{"compound": "GdRh3C", "space_group": "Pm-3m", "method": "HSE06", "largest local magnetic moment (spin contribution) [μ_B]": 6.891}
{"compound": "ScFeSiSe", "space_group": "C2/m", "system": "2/2 superlattice", "method": "SevenNet-l3i5 (machine-learned potential)", "ΔHf [eV atom⁻¹]": -0.68}
{"compound": "CuAuS2F2", "space_group": "P2/m", "system": "1/1 superlattice", "method": "rVV10", "ΔHf [eV atom⁻¹]": -0.67}
{"compound": "rhombohedral potassium niobate", "method": "r2SCAN", "atomic volume [A^3/atom]": 13.0, "measured": "KNbO3 (P4mm): volume = 12.98 Å³/atom (diffraction)"}
{"compound": "LaScPd2Ga2", "space_group": "P-3m1", "method": "PET-OMAD-S (machine-learned potential)", "atomic volume [A^3/atom]": 19.5}
{"compound": "LiRuNiGa", "space_group": "F-43m", "method": "PBEsol", "ΔHf [eV atom⁻¹]": -0.14}
{"compound": "CuSbTe2 (copper antimony ditelluride)", "space_group": "R-3m", "method": "r2SCAN", "atomic volume [A^3/atom]": 35.6}
{"compound": "Te2Se", "system": "sheet, two layers, turned 180°, Te over Se", "method": "LDA", "remark": "doubtful", "ionization potential (IP) [eV]": 5.69}
{"compound": "Y2Ag2SiGe", "space_group": "P-6m2", "system": "1 + 1 superlattice", "method": "PET-MAD-S 1.6 (machine-learned potential)", "bulk elastic modulus [GPa]": 83}
{"compound": "tetragonal barium peroxide", "space_group": "I4/mmm", "method": "MACE-MPA-0 (machine-learned potential)", "atomic volume [A^3/atom]": 17.4, "measured": "volume = 16.33 Å³/atom (diffraction)"}
{"compound": "Pt5Pb", "space_group": "Cmmm", "method": "r2SCAN+SOC", "remark": "doubtful: it includes the strain energy of another functional's geometry", "ΔHf [eV atom⁻¹]": 0.03}
{"compound": "NbSnAs", "space_group": "P4/nmm", "method": "HSE06", "N(E) within ~0.4 eV of EF [states/eV per atom]": 0.246}